Computed values

Cu2MgSiSe4 (I-42m) / HISS / calculated band gap: 2.62 eV
RhAgSe2 (R-3m) / HSE06 / calculated band gap: 0.50 eV
cubic ReO3 (Pm-3m), +1.5% uniaxial strain along [111], other dimensions held / PBEsol / resistivity from phonons at 300 K (in the basal plane): 5.617 μΩ cm / resistivity from phonons at 300 K (along c): 5.427 μΩ cm / electron-phonon coupling constant λ: 0.208 / electrons' mean free path at 300 K: 24.86 nm; vs experiment: unstrained ReO3 (Pm-3m): resistivity = 6.95 μΩ cm (300 K), resistivity = 10 μΩ cm (300 K)
Sc2TeSe (P-6m2), +3% uniaxial strain along [0001] / r²SCAN / resistivity times mean free path, ρλ (in the basal plane): 23.89 10⁻¹⁶ Ω m² / resistivity times mean free path, ρλ (along c): 17.16 10⁻¹⁶ Ω m² / energy relative to the unstrained cell: 5.505 meV/atom / uniaxial stress, positive in tension: 2.549 GPa
orthorhombic CuGeO3 (Pmma), -0.5% uniaxial strain along [010] / PBEsol+SOC (remark: not the ground state) / net magnetic moment: 0.20 μB/atom
InGa5P3Sb3 (P3m1) / PBEsol / volume: 25.1 Å³/atom
Sn2NiCu5 (I4/mmm) / MS2 (remark: doubtful: it includes the strain energy of another functional's geometry) / energy of mixing from Ni3Sn and Cu3Sn in the Pm-3m structure: -3.031 meV/atom
Na2PdO2 (R-3m) / PBEsol / lowest optical phonon at the zone centre (negative if imaginary): 125.4 cm⁻¹